Computed values

Formula  Symmetry  System  measured  Method  Mean atomic volume [Å³/atom]
CaSb2Zn2  P-3m1  under biaxial strain of -2% in the (0001) plane  unstrained CaSb2Zn2 (P-3m1): volume 25.50 Å³/atom (diffraction)  r²SCAN  24.8
Li2NaSb  Fm-3m  -  -  LDA  18.4
cristobalite-like BO4P  -  under biaxial strain of +0.5% in the (110) plane  unstrained BO4P (I-4): volume 10.38 Å³/atom (diffraction)  PBEsol+D3  10.0
MgBe2P2  P-3m1  -  -  r²SCAN  14.2
cubic CeO2  -  -2% axial strain in the [111] direction  unstrained CeO2 (Fm-3m): volume 13.18 Å³/atom (298 K, diffraction)  LAK  13.8
CGe2Si  P-4m2  under biaxial strain of +1.5% in the (001) plane  -  PET-OMat-S (machine-learned potential)  17.1
rock-salt SeY  Fm-3m  under biaxial strain of -2% in the (001) plane  unstrained SeY (Fm-3m): volume 23.76 Å³/atom (diffraction)  PBE  23.1
alpha-Ti  P6_3/mmc  -  volume 17.66 Å³/atom (diffraction)  GFN1-xTB (tight binding)  18.3